DFT results

Ti₃Sc₂Si₄ (Pnma, orthorhombic) by r2SCAN meta-GGA -> formation energy from the elements -0.86 eV/atom
Ti₄InN₃ (P6₃/mmc, hexagonal) by r2SCAN meta-GGA -> formation energy from the elements -1.59 eV/atom
Be₃₂Se₃₁S (P4̄3m, cubic) by r2SCAN meta-GGA -> formation energy from the elements -0.95 eV/atom
Hf15VO32 (Cm) by r2SCAN meta-GGA -> formation energy from the elements -3.59 eV/atom
Na9ScMo6O24 (R-3) by r2SCAN meta-GGA -> formation energy from the elements -2.31 eV/atom
In₃HgSr₂ (P3m1, trigonal) by r2SCAN meta-GGA -> formation energy from the elements -0.58 eV/atom
ZnCaO₂ (Pnma, orthorhombic) by r2SCAN meta-GGA -> formation energy from the elements -2.39 eV/atom
BeSiAsP (Cc, monoclinic) by r2SCAN meta-GGA -> formation energy from the elements -0.37 eV/atom
padmaite (PdBiSe) by r2SCAN meta-GGA -> formation energy from the elements -0.41 eV/atom
wolframite-type ScTaO4 (P2/c) by PBE0 -> formation energy from the elements -3.36 eV/atom
In₂BeSe₄ (I4̄2m, tetragonal) by r2SCAN+rVV10 -> formation energy from the elements -0.75 eV/atom
rhombohedral perovskite barium cerate by r2SCAN+rVV10 -> formation energy from the elements -3.48 eV/atom; vs measured: BaCeO3 (Pnma): formation enthalpy = -1690 kJ/mol (298.15 K, solution calorimetry in HCl + KI)